Calculated properties

formula, symmetry, system, functional, remark, result, experiment
stannite Ag2ZnSnS4, -, -, BEEF-vdW, -, heat of formation -0.43 eV per atom, -
Nb2Ni, "Fmmm, no. 69", -, mBEEF, -, average volume per atom 15.1 Å3/atom, -
ZrVSn, "I4/mmm, no. 139", -, DFT (r2SCAN), -, heat of formation -0.34 eV per atom, -
Sc4Bi2AsTe, "Cmmm, no. 65", -, r2SCAN+SOC, -, electronic density of states near the Fermi level (within about 0.4 eV) 0.404 states/eV per atom; mixing enthalpy with respect to Cmmm Sc4Bi3Te and Cmmm Sc4As3Te 13.18 meV atom⁻¹, -
RbMgAgTe2, "I-4m2, no. 119", -, PET-OMat-S (machine-learned potential), -, average volume per atom 33.0 Å3/atom, -
Hf2SSe3, C2/m, -, PET-MAD-S 1.6+D3(BJ) (machine-learned potential), without LO-TO splitting, highest optical phonon frequency at Γ 294 cm⁻¹, -
HfNiCuIn, "F-43m, no. 216", -, hybrid DFT (HSE06), -, stiffness matrix element C44 87.24 GPa; Hill-averaged Poisson ratio 0.310; longitudinal sound velocity v_l (polycrystalline) 4.513 km/s; transverse sound velocity v_t of the polycrystalline aggregate 2.370 km/s; Debye characteristic temperature from elastic data 315.3 K, -
CrFeCoPb, "F-43m, no. 216", -, DFT (LDA), -, electronic density of states near the Fermi level (within about 0.2 eV) 0.973 states/eV per atom; average v_F 1.351 10⁵ m/s; spin polarisation in the vicinity of the Fermi level 88.41 %; highest spin moment of any atom 1.884 μB, -
Ni5Pd, "R32, no. 155", -, DFT (r2SCAN), -, mass density 9.703 g/cm3; mean nearest-neighbor separation 2.483 Å; unit cell dimension a 4.348 Å; unit-cell edge length c 12.54 Å; avg. NN distance at the Ni site (12 neighbors) 2.526 Å, -
CaSi2, "P6/mmm, no. 191", using the BaSi2 cell parameters, hybrid DFT (HSE06), without LO-TO splitting, highest optical phonon frequency at Γ 442 cm⁻¹, "unstrained CaSi2 (layered Zintl phase, R-3m): highest zone-centre phonon = 415 cm⁻¹ (powder, Raman spectroscopy)"
AgBC4N4, "P-43m, no. 215", -, DFT-PBEsol, -, average volume per atom 18.4 Å3/atom, -
CsTaOBrF3, P1, -, SevenNet-l3i5+D3(BJ) (machine-learned potential), -, bulk elastic modulus 15 GPa, -
Zr3Pt4Sb4, "I-42m, no. 121", -, HISS, doubtful, hole effective mass (harmonic mean over directions) 0.494 m0, -
KN3, "P4/mmm, no. 123", -, DFT-PBEsol, -, hole effective mass (harmonic mean over directions) 1.947 m0; stiffness matrix element C11 40.23 GPa; stiffness matrix element C12 5.58 GPa; stiffness matrix element C13 10.93 GPa; stiffness matrix element C33 93.84 GPa, -
ordered In0.5Al0.5N, "R-3m, no. 166", pressurized to 7.5 GPa, SCAN, -, average volume per atom 10.1 Å3/atom, -
Au2HgSnS3Te, "Cm, no. 8", -, vdW-DF3-opt2, doubtful: it includes the strain energy of another functional's geometry, heat of formation -0.12 eV per atom, -